Benchmark for UVO5 (Pbcm)

Density: lab: 6.71 g/cm³ (single crystal, X-ray diffraction) | calculated: r2SCAN+U 6.63 g/cm³; r2SCAN+rVV10 6.72 g/cm³
Volume: lab: 13.12 Å³/atom (diffraction); 13.01 Å³/atom (diffraction) | calculated: r2SCAN+U 13.19 Å³/atom; r2SCAN+rVV10 13.02 Å³/atom